| formula | space group | case | functional | remark | result | expt. |
|---|---|---|---|---|---|---|
| monoclinic TiPdSi2 | P21/m, No. 11 | (010) slab, thickness t = 7.0 Å | WC | - | density of electronic states g(E) within roughly 0.2 eV on either side of the Fermi level 0.601 states/eV per atom | - |
| tetragonal CuO | P42/mmc, No. 131 | - | SevenNet-l3i5 (machine-learned potential) | - | V/N 11 Å^3/atom | CuO (C2/c): volume 10.13 Å³/atom (diffraction) |
| LaTiAl4 | P6/mmm | - | GGA-PBE | - | density of electronic states g(E) within roughly 0.2 eV on either side of the Fermi level 0.582 states/eV per atom | - |
| rhombohedral ordered In0.2Ga0.8As | R3m, No. 160 | mercury substitutional on gallium (site 1 of 4), 1 in every 16 substituted | LDA | doubtful: it includes the strain energy of another functional's geometry | substitutional energy 1.3 eV | - |
| rhombohedral Ti2PbBiO6 | R3, No. 146 | free-standing 2D crystal, 2L | rVV10 | - | density of electronic states g(E) within roughly 0.2 eV on either side of the Fermi level 0.171 states/eV per atom | - |
| trigonal Mg2ZnO3 | P-3m1, No. 164 | phosphorus substitutional on oxygen (next to 6 Mg), 1 in every 27 substituted | r²SCAN | - | net spin magnetisation per cell 1 μB; largest on-site spin moment 0.350 μB | - |
| hexagonal PbS | P63mc, No. 186 | - | HSE06@PBE | - | calculated widest gap in the density of states around EF 0.758 eV; calculated energy of the lowest unoccupied state relative to the highest occupied state 0.758 eV | PbS (NaCl type, Fm-3m): band gap 0.42 eV (300 K, direct) |
| Ge2S3Se | - | sheet | HSE | doubtful | valence band maximum below the vacuum level 6.6 eV | - |
| ordered BiSbSe0.5Te2.5 | - | free-standing 2D crystal | GGA-PBEsol | - | CBM depth below vacuum 4.5 eV | - |
| PbZr2SnO8 | Cmm2 | - | GGA-PBE | - | effective mass of electrons 0.44 m₀ | - |
| rhombohedral LiSbTiSnO6 | R3, No. 146 | - | WC | doubtful: it includes the strain energy of another functional's geometry | ΔHf -2.0 eV per atom | - |
| CdCl2 | R-3m | - | r²SCAN | - | calculated minimum direct band gap 4.316 eV | band gap 6.4 eV (single crystal, near-normal-incidence reflectance) |
| Ni2Si | Fm-3m | (110) surface, 16.9 Å film | MACE-MPA-0 (machine-learned potential) | - | surface energy per unit area 1.6 J/m2 | - |
| monoclinic ordered Bi2Se1.5Te1.5 | C2/m, No. 12 | - | PET-MAD-S 1.6+D3(BJ) (machine-learned potential) | - | V/N 32 Å^3/atom | - |
| wurtzite ZnS | - | - | GGA-PBE | - | unit-cell parameter a 3.843 Å; c 6.302 Å; theoretical density 4.016 g/cm3; mean distance to the closest neighbouring atom 2.355 Å; smallest interatomic separation 2.355 Å | a = 3.814, c = 6.258 Å (wurtzite, 298 K), density 4.09 g/cm³ (wurtzite 2H, X-ray density) |
| ScInGaAlO6 | R3 | - | LAK | - | effective mass of electrons 0.38 m₀ | - |
| TlI | - | film, in (110) orientation,, approx. thickness 15 Å, In instead of the outermost Tl | GGA-PBEsol | - | mean distance to the closest neighbouring atom 3.474 Å; height difference Δz between the highest and lowest atoms 11.61 Å; distance from a substituted site to the nearest host atom in the film 3.407 Å | - |
| trigonal PdCo2 | P-3m1, No. 164 | - | MACE-MPA-0 (machine-learned potential) | - | V/N 13 Å^3/atom | - |
| monoclinic PdTaNbSe6 | Cm, No. 8 | phosphorus substitutional on selenium (site 1 of 6), 1 in every 30 substituted | rev-vdW-DF2 | - | density of electronic states g(E) within roughly 0.4 eV on either side of the Fermi level 0.252 states/eV per atom | - |
| monoclinic CsHSeO4 | P21/c, No. 14 | - | GGA-PBEsol | - | ΔHf -1.2 eV per atom | - |
| In6Al | - | film, in (100) orientation,, approx. thickness 12 Å, Mg instead of the outermost In | GGA-PBE | - | calculated E_gap 0.0 eV | - |
| hexagonal MoTe2 | - | free-standing 2D crystal, 3L | r2SCAN+rVV10 | - | valence band maximum below the vacuum level 5.0 eV | MoTe2 (P63/mmc): ionisation energy 4.9 eV ((0001) face, photoemission) |
| wolframite-type ScTaO4 | P2/c | (010) surface, 11.3 Å film | r2SCAN+D3(BJ) | - | valence band maximum below the vacuum level 7.3 eV | - |
| rhombohedral ordered Cd0.2Hg0.8Te | R3m, No. 160 | (11-20) slab, thickness t = 9.2 Å | LDA | - | calculated minimum direct band gap 0.853 eV | bulk Cd0.2Hg0.8Te (alloy, F-43m): band gap 0.16 eV (298 K, optical absorption) |
| GaInO3 | R3c | (11-20) surface, 10.5 Å film | r²SCAN | - | mean distance to the closest neighbouring atom 1.940 Å; slab thickness d between the centres of the outermost atoms 9.695 Å; smallest interatomic separation 1.835 Å | - |
| PtPdTe4 | P21/c | (001) surface, 13.3 Å film | GGA-PBEsol | - | workfunction 4.6 eV | - |
| hexagonal AlCu | P-6m2, No. 187 | lithium substitutional on copper, 1 in every 18 substituted | GGA-PBEsol | - | substitutional energy -0.1 eV | - |
| rhombohedral ordered In0.5Al0.5Bi | R-3m, No. 166 | - | LDA | - | density of electronic states g(E) within roughly 0.2 eV on either side of the Fermi level 0.618 states/eV per atom | - |
| cubic Mg3Ru2 | P4132, No. 213 | (001) slab, thickness t = 5.2 Å | GGA-PBE | - | workfunction 3.9 eV | - |
| IrCo3 | Cmc21 | - | GGA-PBE | - | density of electronic states g(E) within roughly 0.2 eV on either side of the Fermi level 1.136 states/eV per atom; spin polarisation near the Fermi level -19.93 %; largest on-site spin moment 1.736 μB | - |
| β-FeP4 | C2/c | (001) surface, 8.2 Å film | SevenNet-0 (machine-learned potential) | - | surface energy per unit area 0.3 J/m2 | - |
| rhombohedral ordered Hg0.5Zn0.5S0.5Se0.5 | R3m, No. 160 | (11-20) slab, thickness t = 4.1 Å | r²SCAN | - | CBM depth below vacuum 3.8 eV | - |